Simulation summary

Q: What does DFT-HSE06 give for zirconium nitride iodide (space group No. 11)?
A: The theoretical band gap is 2.70 eV.

Task: estimate the DFT-HSE06 result for Ra<sub>2</sub>YInO<sub>5</sub> (space group No. 129).
Answer: theoretical band gap 3.24 eV

Task: estimate the DFT-HSE06 result for Na<sub>2</sub>LiVO<sub>4</sub> (space group No. 121).
Answer: theoretical band gap 5.44 eV

Task: estimate the DFT-PBE result for half-Heusler TaFeSb.
Answer: theoretical band gap 0.86 eV
As measured, TaFeSb (F-43m) has a band gap of 0.53 eV (room-temperature FTIR reflectance).

Q: What does HSEsol give for Al<sub>2</sub>TeS<sub>2</sub> (space group No. 9)?
A: The theoretical band gap is 2.31 eV.

Task: estimate the GW (G0W0@r2SCAN) result for α-LiMgP (start: r²SCAN).
Answer: theoretical band gap 2.74 eV
Experiment gives it an optical gap of 2.43 eV (taken as a direct gap, at an unstated temperature).

Q: What does an optimally tuned hybrid with spin-orbit coupling give for demicheleite-(I) (BiSI) (space group Pnma)?
A: The theoretical band gap is 1.82 eV.
Experiment gives it a band gap of 1.59 eV.

Task: estimate the DFT-HSE06 result for ThPO<sub>3</sub>F<sub>3</sub> (space group No. 9).
Answer: theoretical band gap 7.47 eV

Task: estimate the DD-RSH-CAM with spin-orbit coupling result for CdSbS<sub>2</sub>Cl (space group No. 62).
Answer: theoretical band gap 2.61 eV

Q: What does DD-r2SCANH with spin-orbit coupling give for Li4Pt5O12 (space group P-1)?
A: The theoretical band gap is 3.03 eV.

Q: What does DFT-PBE give for YOsCl (space group No. 129) (spin-restricted)?
A: The theoretical band gap is 0.00 eV.

Q: What does r2SCAN+rVV10 give for Bi<sub>2</sub>AuO<sub>2</sub>I<sub>3</sub> (space group No. 67)?
A: The theoretical band gap is 0.14 eV.

Q: What does DFT-HSE06 give for TcCl<sub>2</sub>F<sub>2</sub> (space group No. 121)?
A: The theoretical band gap is 2.81 eV.

Q: What does r2SCAN+rVV10 give for rock-salt ThGe?
A: The theoretical band gap is 0.00 eV.

Task: estimate the DFT-r2SCAN result for Ge<sub>2</sub>SeS<sub>3</sub> (space group No. 7).
Answer: theoretical band gap 2.52 eV

Task: estimate the DFT-HSE06 result for NaAgIn<sub>2</sub>S<sub>4</sub> (space group No. 10).
Answer: theoretical band gap 1.18 eV

Q: What does DFT-r2SCAN give for YbUO<sub>4</sub> (space group No. 127)?
A: The theoretical band gap is 0.00 eV.

Q: What does DFT-HSE06 give for SrHfTeO<sub>6</sub> (space group No. 149)?
A: The theoretical band gap is 4.61 eV.

Task: estimate the an optimally tuned hybrid with spin-orbit coupling result for RbLiMoO4 (space group P63).
Answer: theoretical band gap 7.69 eV

Q: What does r2SCAN0 give for cubic CaHfF<sub>6</sub>?
A: The theoretical band gap is 10.82 eV.

Task: estimate the HSEsol result for La<sub>2</sub>BrCl<sub>2</sub> (space group No. 12).
Answer: theoretical band gap 0.70 eV

Task: estimate the DFT-r2SCAN result for Mn<sub>2</sub>RuBe (space group No. 216).
Answer: theoretical band gap 0.00 eV

Task: estimate the GW (G0W0@r2SCAN) result for LiGeTaO<sub>5</sub> (space group No. 9) (start: r²SCAN).
Answer: theoretical band gap 6.12 eV

Q: What does DFT-HSE06 give for dysprosium(III) sulfide (space group No. 167) (remark: 4f levels left out)?
A: The theoretical band gap is 3.36 eV.
Experimentally, Dy2S3 (γ, Th3P4-defect structure, I-43d) has an optical gap of 3.0 eV (optical absorption edge).

Q: What does r2SCAN+rVV10 give for NaYSi<sub>2</sub>O<sub>4</sub>(OH)<sub>4</sub> (space group No. 1)?
A: The theoretical band gap is 6.06 eV.

Task: estimate the r2SCAN+U result for RuVO<sub>5</sub> (space group No. 9).
Answer: theoretical band gap 0.36 eV

Q: What does DFT-HSE06 give for Cs2Cd5S6 (space group Pm)?
A: The theoretical band gap is 1.84 eV.

Task: estimate the DFT-r2SCAN result for Cs2RuH6Te (space group P-3m1).
Answer: theoretical band gap 0.07 eV

Q: What does r2SCAN+rVV10 give for sodium tetrahydroxyborate (space group No. 5)?
A: The theoretical band gap is 5.70 eV.

Task: estimate the DFT-r2SCAN result for NiRhSi<sub>2</sub> (space group No. 31).
Answer: theoretical band gap 0.00 eV

Task: estimate the DFT-HSE06 result for Ba<sub>5</sub>Cu<sub>2</sub>Sb<sub>2</sub>Te<sub>3</sub> (space group No. 166).
Answer: theoretical band gap 0.97 eV

Q: What does DFT-HSE06 give for CsScO<sub>2</sub> (space group No. 194)?
A: The theoretical band gap is 3.80 eV.